Simulation summary

Al3YN4 [Cmmm] | hybrid DFT (HSE06) | theoretical Eg 2.88 eV
SrSi2 [P-3m1] | revPBE | theoretical Eg 0.00 eV [measured: SrSi2 (P4332): band gap 0.04 eV (polycrystal, electrical transport)]
ordered InSe0.5S0.5 [P-6m2] | PBE+D3 | theoretical Eg 0.43 eV
BiCuNF [P3m1] | HSEsol | theoretical Eg 1.05 eV